Simulation summary

- CdTe: PBE lattice constant a 6.595 Å, density 5.558 g/cm³, mean distance to the nearest neighbour 2.856 Å, mean distance from Cd to its 4 nearest neighbours 2.856 Å; vs measured: a = 6.481 Å (zincblende, 298 K), density 5.85 g/cm³ (300 K)
- ilmenite-type TiCoO$_3$: optB88-vdW+U largest spin moment on one atom 2.706 μB; vs measured: ordered moment 3.08 μB (for Co, at 1.5 K, by neutron diffraction, on a powder)
- HgGeSb$_2$ (space group R3m, No. 160): PBE (remark: doubtful: it includes the strain energy of another functional's geometry) formation energy 0.16 eV/atom
- Co$_3$IrSi$_4$ (space group R3, No. 146), gold-for-iridium substitution (AuIr), 1 of 4 replaced: PET-OMat-S (machine-learned potential) substitution energy 2.66 eV
- Pb2SnGeS4 (space group Pm), sheet, 1 layer: rev-vdW-DF2 (remark: doubtful) ionization energy 3.86 eV
- Zn$_3$MgO$_4$ (space group P$\bar{4}$3m, No. 215): PBE highest zone-centre vibration of the computed cell 513.0 cm⁻¹, energy of mixing from ZnO and MgO in the F-43m structure -9.416 meV/atom
- Ni3Bi4 (space group C2/m), (001) surface, 5.4 Å film: r2SCAN+rVV10 (remark: doubtful: it includes the strain energy of another functional's geometry) surface energy 0.37 J/m2
- marcasite-type RuTe2 (space group Pnnm), (100) surface, 8.0 Å film: PBE surface energy 1.30 J/m2
- Pt3S2Se4 (space group P3m1), neutral Pt vacancy (site 2 of 3), 36-atom cell: PBE+D3(BJ) density of states within about 0.4 eV of the Fermi level 0.315 states/eV per atom
- InSc$_4$N$_5$ (space group I4/mmm, No. 139): PET-OMat-S+D3(BJ) (machine-learned potential) volume 11.5 Å³/atom
- FeNi$_3$, thin film exposing the (111) face, thickness: approx. 8 Å: PBE (remark: doubtful) spin polarisation near the Fermi level -66.44 %
- YTaW4 (space group F-43m), Zr substituting for Ta, 1 in 4: PBEsol substitution energy -0.47 eV
- (10$\bar{1}$0) PdSe surface (space group P6$_3$/mmc, No. 194), 9.9 Å thick layer: LDA work function 5.45 eV
- Mn3Sn (space group P63/mmc), (0001) surface, 4.2 Å film: vdW-DF-C09 (remark: doubtful: it includes the strain energy of another functional's geometry) surface energy 2.14 J/m2
- TiZrSe$_4$ (space group P2/m, No. 10), two-dimensional (2D) nanosheet, N = 3 layers: PBE+SOC work function 5.37 eV
- sudburyite (PdSb) (space group P63/mmc), Zn substituting for Pd, 1 in 16: optB86b-vdW density of states within about 0.4 eV of the Fermi level 0.451 states/eV per atom
- (11$\bar{2}$0) Pb$_3$C$_2$Ge surface (space group P3m1, No. 156), 6.0 Å thick layer: PBE electron affinity 3.48 eV
- Hf$_3$SSe$_5$ (space group Cm, No. 8), two-dimensional (2D) nanosheet, N = 2 layers: PBE+D3(BJ) cleavage energy 0.45 J/m2
- Cu2InGaO4 (space group P-3m1), (10-10) surface, 10.9 Å film: revPBE+D3(BJ) (remark: doubtful: it includes the strain energy of another functional's geometry) surface energy 1.09 J/m2
- AlGa$_3$As$_4$ (space group Cm, No. 8): HSE06@PBE calculated smallest direct gap 1.115 eV; vs measured: Ga0.75Al0.25As (alloy, F-43m): band gap 1.81 eV (film, 300 K, direct, reflectivity)
- scheelite-type ZrGeO$_4$: BLYP (remark: doubtful: it includes the strain energy of another functional's geometry) formation energy -2.56 eV/atom
- Ga$_2$InAu$_2$ (space group P6$_3$/mmc, No. 194), neutral gallium vacancy (VGa), 30-atom simulation cell, with respect to the elemental phases: MACE-MPA-0 (machine-learned potential) formation energy 0.89 eV
- AuSrSi$_3$ (space group I4mm, No. 107), silver-for-gold substitution (AgAu), 1 of 5 replaced: PBEsol density of states within about 0.4 eV of the Fermi level 0.270 states/eV per atom
- (10$\bar{1}$0) MoWC$_2$ surface (space group P$\bar{3}$m1, No. 164), 5.1 Å thick layer: PBE density of states within about 0.2 eV of the Fermi level 0.691 states/eV per atom